Calculated properties

Task: estimate the DFT-r2SCAN result for Nb3HfO8 (Pmmm) (-1% uniaxial strain along [100]).
Answer: DOS within ~0.4 eV of EF 0.397 states/eV per atom, strain energy per atom 0.937 meV per atom and uniaxial stress (tension positive) -2.573 GPa

Task: estimate the PBEsol+SOC result for tetragonal V5RuFe4 (P4/mmm).
Answer: DOS within ~0.2 eV of EF 1.288 states/eV per atom, maximum spin magnetic moment on a single atom 1.109 μ_B and maximum absolute m_orb over all atomic sites 0.017 μ_B

Q: What does r²SCAN+D3(BJ) give for triclinic C13H17F2N5O2Pt (P-1) (remark: doubtful)?
A: The average electron effective mass is 2.90 m₀.

Q: What does DFT-HSE06 give for rhombohedral HfTiNi2Si2 (R3m) (-1.5% biaxial strain in the (0001) plane)?
A: The average electron effective mass is 0.57 m₀.

Q: What does DFT-PBEsol give for triclinic BaSrCaPbSe4 (P-1) (P-1 order) (remark: doubtful: it relaxed to a cell whose proportions differ from the given one's by over 8%)?
A: The E_form is -1.66 eV atom⁻¹.

Q: What does DFT-HSE06 give for orthorhombic FeMo4CoAl6 (Amm2)?
A: The E_form is 0.08 eV atom⁻¹.

Q: What does PBEsol+DMFT give for trigonal Li14MnCuO9 (P3) (+3% biaxial strain in the (0001) plane, other dimensions held)?
A: The max. long-lived d moment (PM state) is 4.731 μ_B and the maximum short-time (τ = 0) d-shell moment is 4.757 μ_B.

Q: What does MACE-MPA-0 (machine-learned potential) give for monoclinic MgGaAlS3Se (Cm)?
A: The polycrystalline shear modulus in the Voigt-Reuss-Hill approximation is 21.08 GPa, the VRH Young's modulus is 53.70 GPa, the highest Gamma-point phonon wavenumber of the calculated cell is 458.8 1/cm, the ΔE relative to the P1 configuration is 13.80 meV per atom, the VRH Poisson's ratio is 0.274 and the longitudinal sound velocity vl (polycrystalline) is 4.764 km/s.

Q: What does revTPSS give for tetragonal CaAu2Si2 (I4/mmm)?
A: The DOS within ~0.2 eV of EF is 0.275 states/eV per atom.

Q: What does DFT-PBEsol give for K3CeAs2S8 (P21/c)?
A: The mean atomic volume is 27.4 A^3/atom.

Q: What does vdW-DF3-opt2 give for orthorhombic TiNbRh6Ga4 (Cmmm) (remark: doubtful: it includes the strain energy of another functional's geometry)?
A: The E_form is -0.66 eV atom⁻¹.

Task: estimate the PET-MAD-S 1.6 (machine-learned potential) result for cubic CdSnBi2 (Fm-3m).
Answer: mean atomic volume 28.2 A^3/atom

Q: What does DFT-PBEsol give for CaLaPt2Ni6B2 (P6/mmm) (-1% biaxial strain in the (0001) plane)?
A: The DOS within ~0.4 eV of EF is 0.440 states/eV per atom, the strain energy per atom is 2.716 meV per atom and the average in-plane stress (tensile positive) is -3.328 GPa.

Task: estimate the DFT-r2SCAN result for beta-cristobalite SiO2 (I-42d) (+2.4% biaxial strain in the (100) plane, other dimensions held).
Answer: computed E_gap 6.27 eV
As measured, unstrained SiO2 (quartz, P3121) has a band gap of 9.0 eV (approximate).

Task: estimate the DFT-r2SCAN result for tetragonal Zr3Ru2Cu (P4/mmm).
Answer: density ρ 8.607 g/cc, average nearest-neighbor distance ⟨dNN⟩ 2.820 angstrom, unit-cell parameter a 3.248 angstrom, cell parameter along the c axis 9.861 angstrom and mean bond length between the Ru site and its 8 nearest neighbours 2.821 angstrom

Q: What does DFT-r2SCAN give for hexagonal MoN (P63/mmc)?
A: The unit-cell parameter a is 2.846 angstrom, the cell parameter along the c axis is 11.39 angstrom, the density ρ is 9.141 g/cc, the average nearest-neighbor distance ⟨dNN⟩ is 2.156 angstrom, the shortest N–neighbor distance in the first coordination shell is 2.138 angstrom and the largest N–ligand distance in the first coordination shell is 2.211 angstrom.
In experiments on MoN (phase not stated), the density is 9180 kg/m³.

Task: estimate the r²SCAN+D3(BJ) result for GaAl2As3 (P3m1) (+3.6% biaxial strain in the (0001) plane).
Answer: average electron effective mass 0.12 m₀

Task: estimate the DFT-HSE06 result for Mg2YSbO6 (R3).
Answer: average electron effective mass 0.43 m₀

Task: estimate the BLYP result for orthorhombic CrRuP (Pnma).
Answer: computed E_gap 0.18 eV

Q: What does DFT-PBEsol give for monoclinic In2AlPAs2 (Pm) (+2% uniaxial strain along [001], other dimensions held) (remark: doubtful: the gap is so narrow that the bands may be inverted)?
A: The average electron effective mass is 0.03 m₀.

Task: estimate the r²SCAN+D3(BJ) result for monoclinic Al2SeSCl2 (Pm) (+2.4% uniaxial strain along [010], other dimensions held).
Answer: E_onset (α = 10 μm⁻¹) 4.858 eV, R at 589 nm 12.03 %, refractive index at a wavelength of 589 nm 2.062, absorption index k at 589 nm 0.000, refractive index at a wavelength of 193 nm 2.544 and absorption index k at 193 nm 1.619

Q: What does r²SCAN+D3(BJ) give for PoSe2 (C2/m)?
A: The computed E_gap is 0.75 eV.

Q: What does DFT (LDA) give for tetragonal TiMnTe8 (P422)?
A: The computed E_gap is 0.00 eV.

Q: What does rVV10 give for triclinic C9H8BrNO2 (P-1) (at 4 GPa)?
A: The mean atomic volume is 8.7 A^3/atom.
In the lab, C9H8BrNO2 (P-1) at ambient pressure shows a volume of 11.08 Å³/atom (296 K, diffraction).